DFT results

formula & system & expt. & method & lattice constant a [Å] & lattice constant c [Å] & density [g/cm³] & mean distance to the nearest neighbour [Å] & shortest distance from Te to its first shell of neighbours [Å] & longest distance from Te to its first shell of neighbours [Å] \\
\hline
beta-As2Te3 & +0.8% uniaxial deformation along [0001] & unstrained As2Te3 (R-3m): a = 4.047, c = 29.492 Å (300 K, powder diffraction); unstrained As2Te3 (monoclinic, C2/m): density 6.25 g/cm³ & HSE06+D3 & 4.018 & 29.58 & 6.416 & 2.834 & 2.803 & 2.957 \\